First-principles data

- C in Fmmm, +3% shear strain between [010] and [001]: rVV10 (remark: without LO-TO splitting) maximum zone-center phonon frequency (no LO-TO splitting) 1543 cm⁻¹ [measured: C (Fmmm): highest zone-centre phonon = 1584 cm⁻¹ (nanostructure, Raman)]
- VW₄GeSi₉ in I4mm: MACE-MPA-0 (machine-learned potential) (remark: without LO-TO splitting) maximum zone-center phonon frequency (no LO-TO splitting) 405 cm⁻¹
- Ag₂HgBi in F4̄3m: GGA-PBEsol (remark: without LO-TO splitting) maximum zone-center phonon frequency (no LO-TO splitting) 78 cm⁻¹
- AuLi₂AsO₄ in P4̄2m: SevenNet-l3i5 (machine-learned potential) (remark: without LO-TO splitting) maximum zone-center phonon frequency (no LO-TO splitting) 701 cm⁻¹
- Zr₃GeO₈ in P4̄m2: SevenNet-0+D3(BJ) (machine-learned potential) (remark: without LO-TO splitting) maximum zone-center phonon frequency (no LO-TO splitting) 674 cm⁻¹
- Al4TeSe2S in P3m1: PBE+D3(BJ) (remark: without LO-TO splitting) maximum zone-center phonon frequency (no LO-TO splitting) 461 cm⁻¹
- antiperovskite CdCNi3 in Pm-3m: DFT-LDA (remark: without LO-TO splitting) maximum zone-center phonon frequency (no LO-TO splitting) 569 cm⁻¹
- Ba₂ZrPbO₆ in P4/mmm: DFT-LDA (remark: without LO-TO splitting) maximum zone-center phonon frequency (no LO-TO splitting) 725 cm⁻¹